[r²SCAN+U] monoclinic NiMnV4O12 (C2): calculated direct band gap = 1.84 eV
[HSE] tetragonal Ba2ZnF6 (I4/mmm): calculated direct band gap = 8.12 eV
[HSE] tetragonal ordered CdTe0.2S0.8 (I-4m2): calculated direct band gap = 1.43 eV, calculated E_gap with SO coupling = 1.21 eV [measured: CdTe0.2S0.8 (alloy, wurtzite, P63mc): optical gap = 2.0 eV (film, direct allowed transition, optical transmission)]
[r²SCAN] orthorhombic Na3AgS2 (Ibam): calculated direct band gap = 2.95 eV
[HSE] In4AsP3 (Amm2): calculated direct band gap = 1.10 eV, calculated E_gap with SO coupling = 1.04 eV
[HSE] LiHoSe2 (R-3m) (remark: 4f levels left out): calculated direct band gap = 3.63 eV
[HSE] triclinic Sr2Sc2(B2O5)(BO3)2 (P-1): calculated direct band gap = 6.56 eV
[HSE] tetragonal Cs2Hg6S7 (P42nm): calculated direct band gap = 1.53 eV [measured: band gap = 1.63 eV (tetragonal)]
[HSE] orthorhombic In4S3 (Pnnm): calculated direct band gap = 1.05 eV, calculated E_gap with SO coupling = 1.03 eV
[HSE] perovskite HoGaO3 (remark: 4f levels left out): calculated direct band gap = 5.81 eV
[HSE] ScRhO3 (P21/c): calculated direct band gap = 2.97 eV, calculated E_gap with SO coupling = 2.96 eV
[HSE] CaCrF4 (I4/mcm): calculated direct band gap = 5.04 eV
[HSE] tetragonal OsGa3 (P42/mnm): calculated direct band gap = 1.47 eV
[HSE] monoclinic ordered Hf0.5Zr0.5S3 (Pm): calculated direct band gap = 2.01 eV, calculated E_gap with SO coupling = 1.90 eV
[HSE] wurtzite ZnO (P63mc): calculated direct band gap = 2.55 eV [measured: band gap = 3.4 eV]
[HSE] tetragonal AgIn2AsTe2 (I-4m2): calculated direct band gap = 0.52 eV, calculated E_gap with SO coupling = 0.32 eV
[HSE] CsHoS2 (R-3m) (remark: 4f levels left out): calculated direct band gap = 3.66 eV, calculated E_gap with SO coupling = 2.94 eV
[HSE] tetragonal MgCd2ZnTe4 (I-4): calculated direct band gap = 2.12 eV, calculated E_gap with SO coupling = 1.82 eV
[HSE] orthorhombic CaRh2O4 (Pnma): calculated direct band gap = 2.80 eV, volumetric mass density = 6.87 g/cm^3
[HSE] Na2Ti6O13 (C2/m): calculated direct band gap = 4.70 eV, volumetric mass density = 3.53 g/cm^3, energy relative to competing phases = -8 meV atom⁻¹ [measured: band gap = 3.5 eV (powder)]
[HSE] BaZn(SeO3)2 (P21/c): calculated direct band gap = 5.20 eV, calculated E_gap with SO coupling = 5.12 eV [measured: BaZn(SeO3)2 (phase not stated): optical gap = 3.8 eV (monoclinic)]
[HSE] tetragonal NaInTe2 (I4/mcm): calculated direct band gap = 1.55 eV, calculated E_gap with SO coupling = 1.27 eV
[HSE] Ba3Cr2S6 (R-3c): calculated direct band gap = 2.16 eV, volumetric mass density = 4.51 g/cm^3, energy relative to competing phases = 40 meV atom⁻¹
[HSE] spinel ZnIn2O4: calculated direct band gap = 2.99 eV, volumetric mass density = 6.71 g/cm^3, energy relative to competing phases = 29 meV atom⁻¹
[r²SCAN+rVV10] hexagonal Mg2CdSe3 (P63mc): calculated direct band gap = 2.16 eV
[HSE] orthorhombic Ba2Sc2O5 (Ima2): calculated direct band gap = 4.21 eV
[HSE] orthorhombic Rb2Zn3GeP4 (C222): calculated direct band gap = 0.83 eV, calculated E_gap with SO coupling = 0.82 eV
[HSE] triclinic BiTiNbO6 (P1): calculated direct band gap = 3.74 eV, calculated E_gap with SO coupling = 3.39 eV
[HSE] pavonite (AgBi3S5): calculated direct band gap = 1.20 eV, calculated E_gap with SO coupling = 0.69 eV, volumetric mass density = 6.57 g/cm^3, energy relative to competing phases = -1 meV atom⁻¹ [measured: band gap = 0.6 eV (polycrystal, 295 K, diffuse reflectance absorption edge), density = 6.72 g/cm³ (calculated from measured unit cell, X-ray density)]
[HSE] monoclinic K2Se2O7 (C2/c): calculated direct band gap = 5.46 eV, calculated E_gap with SO coupling = 5.37 eV
[HSE] hexagonal Y2CSe (P63/mmc): calculated direct band gap = 0.99 eV, calculated E_gap with SO coupling = 0.40 eV
[HSEsol] rutile SnO2: calculated direct band gap = 3.07 eV, volumetric mass density = 7.09 g/cm^3, energy relative to competing phases = -509 meV atom⁻¹ [measured: band gap = 3.8 eV (rutile, powder, UV-vis-NIR diffuse reflectance), density = 6.95 g/cm³ (298 K)]